First-principles data

With r²SCAN, we obtain for ScGaO3 (Cm, No. 8) a shortest distance from Ga to its first shell of neighbours of 1.854 Å and a longest distance from Ga to its first shell of neighbours of 2.145 Å.
With SevenNet-0 (machine-learned potential), we obtain for Sr2ZrRuO6 (I4/m) a volume of 13 Å³/atom.
With EAM (force field), we obtain for WPt3 (I4/mmm, No. 139) ((001)-plane biaxial strain: -2.25%) a lowest optical phonon at the zone centre (negative if imaginary) of 85.65 cm⁻¹.
Calculations on Al2ScN3 (P3m1, No. 156) with GGA-PBEsol yield a static dielectric constant of 11.
Calculations on PdCrO2 (C2/m) with GGA-PBE yield a largest spin moment on one atom of 2.631 μB. Measurements on PdCrO2 (delafossite, R-3m) find an ordered moment of 2.2 μB (single crystal, for Cr, 2 K, single-crystal neutron diffraction).
Calculations on HfNbN2 (Cm, No. 8) ((001)-plane biaxial strain: +2%) with PET-MAD-S 1.6 (machine-learned potential) yield an energy relative to the unstrained cell of 13.46 meV/atom and a mean in-plane stress, positive in tension of 9.108 GPa.
With r²SCAN, we obtain for delafossite CuInO2 an electron effective mass of 0.50 m_e.
Calculations on HgCdSSe (P3m1, No. 156) with MACE-MPA-0 (machine-learned potential) (remark: without LO-TO splitting) yield a highest zone-center phonon of 236 cm-1.
With PW91, we obtain for Ta2Co (I4/mcm, No. 140) a density of states within about 0.2 eV of the Fermi level of 0.875 states/eV per atom.
With GGA-PBEsol, we obtain for Sn2Ge3Se5 (C2/m) (+2% biaxial strain in the (001) plane, other dimensions held) an energy relative to the unstrained cell of 8.202 meV/atom and a mean in-plane stress, positive in tension of 2.797 GPa.
Calculations on 3R-MoSe2 (R3m) with PBE0@PBE yield a calculated band gap of 1.9 eV. Measurements on MoSe2 (3-layer polytype, R3m) find an optical gap of 1.4 eV (nanostructure, 2 layers, 4 K, photoluminescence).
With PBE0, we obtain for K2La2Si3O10 (I4/mmm) a calculated smallest direct gap of 5.827 eV.
Calculations on BrF3 (Cmc21) with MACE-MPA-0+D3(BJ) (machine-learned potential) yield a volume of 18 Å³/atom. Measurements on it find a volume of 16.07 Å³/atom (diffraction).
Calculations on KTiOTe (Pmm2, No. 25) ((010)-plane biaxial strain: -2%) with GGA-PBE yield a longest distance from Ti to its first shell of neighbours of 1.916 Å and a strain normal to the (010) plane of 1.722 %.
Calculations on SnV2CGe2 (I-4m2, No. 119) with r²SCAN yield a density of 5.812 g/cm³, a mean distance to the nearest neighbour of 2.253 Å, a lattice constant a of 3.194 Å, a lattice constant c of 21.16 Å and a mean distance from the V site to its 2 nearest neighbours of 1.890 Å.
Calculations on V2S2SeTe (P3m1, No. 156) (in the Mo2S2SeTe lattice) with PBE+D3(BJ) yield a magnetic moment of 0.3 μB/atom.
Calculations on Ta3Sn (Pm-3m, No. 221) with WC (remark: doubtful: the cell is unstable against strain in DFT) yield an elastic constant C11 of 168.7 GPa, an elastic constant C12 of 198.9 GPa and an elastic constant C44 of 96.85 GPa.
Calculations on Hf3ZrNb2N6 (P3m1) with PET-MAD-S 1.6 (machine-learned potential) yield a shear modulus (Hill average) of 112.6 GPa, a Young's modulus (Hill average) of 289.4 GPa, an elastic constant C11 of 364.7 GPa, an elastic constant C12 of 133.7 GPa, an elastic constant C13 of 174.3 GPa and an elastic constant C33 of 327.0 GPa.
With rev-vdW-DF2, we obtain for NbWSe3Te (P3m1, No. 156) ((0001)-plane biaxial strain: +2%) a volume of 23 Å³/atom.
With PBE+rVV10L, we obtain for HfPtS4 (P2/m, No. 10) ((100)-plane biaxial strain: +1%) a calculated smallest direct gap of 0.906 eV.
With GGA-PBEsol, we obtain for InGaZnO4 (R3m, No. 160) (+2% equibiaxial strain in (0001), other strain components zero) an electron effective mass of 0.17 m_e. Experimentally, unstrained InGaZnO4 (amorphous) has an electron mass of 0.34 m_e.
With GGA-PBE, we obtain for Mo4Hf4CN7 (Amm2, No. 38) (at p = 5 GPa) a density of states within about 0.4 eV of the Fermi level of 0.418 states/eV per atom.
With GGA-PBEsol, we obtain for ferroelectric LiTaO3 ((11-20)-plane biaxial strain: +1.2%) a strain normal to the (11-20) plane of -0.700 %.
Calculations on CsCl-type RuTi with SCAN yield a density of states within about 0.2 eV of the Fermi level of 0.225 states/eV per atom and a mean Fermi velocity of 6.710 10⁵ m/s.
With PW91, we obtain for Mn3Co3AsP2 (P-62m, No. 189) a density of states at the Fermi level of 0.546 states/eV per atom, a spin polarisation near the Fermi level of -33.38 % and a largest spin moment on one atom of 2.810 μB.
Calculations on BaSrZrTiO6 (I-4, No. 82) with GGA-PBE yield a calculated band gap of 2.5 eV.
Calculations on Ca2Fe2OS2F2 (I4/mmm, No. 139) with GGA-PBEsol yield a density of 4.118 g/cm³, a mean distance to the nearest neighbour of 2.233 Å, a lattice constant a of 3.836 Å, a lattice constant c of 16.99 Å and a mean distance from the Ca site to its 4 nearest neighbours of 2.326 Å.
With HSE06@PBE, we obtain for MoSSe (P-6m2, No. 187) (shear strain of +4.5% between the [11-20] and [1-100] directions) a calculated smallest direct gap of 1.477 eV.
With rigid-ion Morse (force field), we obtain for Zr2SiGeO8 (Pmmm, No. 47) ((010)-plane biaxial strain: -1%) a volume of 11 Å³/atom.
With WC, we obtain for HfSi2O6 (C222, No. 21) ((100)-plane biaxial strain: -2.4%) an energy relative to the unstrained cell of 8.241 meV/atom and a mean in-plane stress, positive in tension of -3.194 GPa.
Calculations on W3MoO12 (Pmm2) (-1.6% biaxial strain in the (001) plane) with r²SCAN yield a volume of 14 Å³/atom.
With r²SCAN, we obtain for Pb2ScTaO6 (P4/mmm, No. 123) a lattice constant a of 4.056 Å, a lattice constant c of 8.197 Å, a density of 9.065 g/cm³, a mean distance to the nearest neighbour of 2.145 Å, a shortest distance from Pb to its first shell of neighbours of 2.713 Å and a longest distance from Pb to its first shell of neighbours of 3.064 Å.